First-principles data

CuPo [F-43m, no. 216] by r2SCAN meta-GGA => calculated energy gap 0.00 eV
Hf3CdC2 [P6_3/mmc, no. 194], +2.4% (11-20) biaxial strain by r2SCAN meta-GGA => atomic volume 16.4 Å³/atom
Ti2Co3Zn [R-3m, no. 166] by DFT (PBEsol) => C33 335.6 GPa, C44 76.53 GPa, Poisson's ratio (Voigt–Reuss–Hill average) 0.301, polycrystalline longitudinal sound velocity 6.501 km/s, polycrystalline transverse sound velocity 3.467 km/s, Θ_D (elastic) 499.6 K
Ca2CoTeO6 [P2_1/c, no. 14], spins antiparallel between neighbouring (001) planes by r2SCAN meta-GGA => maximum local spin moment 2.668 μB, relative energy (reference: run with ferromagnetic initial moments) -3.74 meV per Co atom [measured: Ca2CoTeO6 (P21/c): ordered moment 2.37 μB (for Co, 2.2 K, neutron powder diffraction)]
Sr2Pt4AgP3 [P-4m2] by N12 => atomic volume 18.2 Å³/atom
TaCrIr6 [P4/mmm, no. 123] by r2SCAN meta-GGA => average DOS within approximately ±0.2 eV of the Fermi level 0.616 states/eV per atom, spin polarisation of the electronic states near the Fermi level 35.15 %, maximum local spin moment 2.477 μB, μ_orb of the most magnetic element 0.027 μB
HfFePd6 [P4/mmm, no. 123], -1.6% (001) biaxial strain by PBEsol+SOC => average DOS within approximately ±0.2 eV of the Fermi level 0.515 states/eV per atom, maximum local spin moment 3.326 μB, largest absolute orbital contribution to an atom's magnetic moment 0.082 μB
TaTi [P4/nmm, no. 129], -3% (100) biaxial strain by SCAN => calculated energy gap 0.00 eV
NaPdAu3C6N6 [P312, no. 149], external pressure of 8 GPa by DFT (PBEsol) (remark: doubtful: the average over energy may be far from the value at the Fermi level itself, and can even change the other way) => average DOS within approximately ±0.4 eV of the Fermi level 0.335 states/eV per atom
Ba4GeBr10 [I4/m] by AM05 (remark: doubtful) => m_h* (harmonic average over directions) 0.909 mₑ
Re5Fe [Cmmm, no. 65] by PET-OMat-S (machine-learned potential) => atomic volume 14.4 Å³/atom
TaCr2Co5 [Cmmm, no. 65] by r2SCAN meta-GGA => Θ_D (elastic) 508.0 K